[PBEsol] RuAg₂Cu₃ in P3m1, -1.2% equibiaxial strain in (0001): average volume per atom = 13 Å³ per atom
[r²SCAN] Nb₂MnFeIr₂Al₂ in P4̄m2: average volume per atom = 15 Å³ per atom
[r²SCAN] In₂Ga₂PSb₃ in R3m: average volume per atom = 30 Å³ per atom
[PBEsol] NbMnGa in I4mm: average volume per atom = 14 Å³ per atom
[r²SCAN] SrRhO₆Br in P312: average volume per atom = 13 Å³ per atom
[LAK] Rb₃CoH₆ in Fm3̄m: average volume per atom = 16 Å³ per atom
[PBEsol] In₃Ga₃AsSb₅ in Pmm2: average volume per atom = 24 Å³ per atom
[r²SCAN] Al₄B₂N₄AsP in Cm: average volume per atom = 11 Å³ per atom
[HSE06] Ba₂LaNbO₆ in C2/m, uniaxial strain ∥ [010]: -3%: average volume per atom = 16 Å³ per atom; vs lab value: unstrained Ba2LaNbO6 (C2/m): volume 16.10 Å³/atom (diffraction)
[optB88-vdW] Sb₂Se₂Te in R3̄m, at a pressure of 1 GPa: average volume per atom = 29 Å³ per atom; vs lab value: Sb2Se2Te (R3m) at ambient pressure: volume 28.79 Å³/atom (diffraction)
[PET-OMat-S (machine-learned potential)] Ba₄Zn₆TlGaSn₈ in I4̄2m: average volume per atom = 28 Å³ per atom
[r²SCAN] Ni₂InSn in Ama2, at a pressure of 4 GPa: average volume per atom = 16 Å³ per atom
[r2SCAN+SOC] baddeleyite-type TaNO: average volume per atom = 11 Å³ per atom; vs lab value: volume 10.66 Å³/atom (diffraction)
[PBEsol] VAu₃ in Pm3̄m: average volume per atom = 17 Å³ per atom
[PET-OMat-S (machine-learned potential)] PbAg₂AlSe₄ in I222: average volume per atom = 25 Å³ per atom
[r²SCAN] Y₅Mn₃Sb₈ in R3̄m: average volume per atom = 28 Å³ per atom
[EAM (force field)] Pd2Cu3Au3 in P2/m: average volume per atom = 15 Å³ per atom
[PBEsol] tin dioxide in I4̄2d: average volume per atom = 22 Å³ per atom; vs lab value: SnO2 (P42/mnm): volume 11.92 Å³/atom (diffraction)
[PET-MAD-S 1.6 (machine-learned potential)] Hf₂Zr₂N₃ in R3m, uniaxial strain ∥ [0001]: -1.6%: average volume per atom = 13 Å³ per atom
[r2SCAN+rVV10] NbMoSe₅ in P2₁/m: average volume per atom = 22 Å³ per atom
[rMS-RPBEl] Mg2SiO4 in P-3m1, -0.8% biaxial strain in the (0001) plane: average volume per atom = 11 Å³ per atom; vs lab value: unstrained Mg2SiO4 (Pnma): volume 10.34 Å³/atom (296 K, diffraction)
[PET-OMat-S (machine-learned potential)] B6PN3Sb2 in P3m1: average volume per atom = 11 Å³ per atom
[MACE-MPA-0 (machine-learned potential)] GdCoSn₂ in Cmmm: average volume per atom = 22 Å³ per atom
[MACE-MPA-0 (machine-learned potential)] TiZnGa in P6₃/mmc: average volume per atom = 15 Å³ per atom